M'-type yttrium tantalate | PET-MAD-S 1.6 (machine-learned potential) | volume per atom: 12 Å³ per atom; vs expt.: volume 12.25 Å³/atom (diffraction)
SnPtS4 (space group P2/m), +2% biaxial strain in the (100) plane | GW (G0W0@PBE) | theoretical minimum direct band gap: 1.538 eV